Experimentally, AgGaP2Se6 (P-31c) has a volume of 23.44 Å³/atom (diffraction). Within PET-OMat-S+D3(BJ) (machine-learned potential), AgGaP2Se6 [P-31c] is found to have a volume of 23.1 Å³ per atom.
Within DFT (LDA), ZnSn2Bi [R3m] (remark: doubtful: it includes the strain energy of another functional's geometry) is found to have a formation energy of 0.11 eV per atom.
F substituting for O (site 3 of 6) in BaLaZnNbO6 [P1] (1 in 24) was studied in r²SCAN+D3(BJ), where its net spin moment of the cell equals 1 μB and its largest spin moment on one atom equals 0.470 μB.
Ag_Zn in CdHg2ZnTe4 [P-42m] (1 in every 4 substituted) was studied in DFT-HSE06 (remark: doubtful: it includes the strain energy of another functional's geometry), where its substitution energy equals 1.37 eV.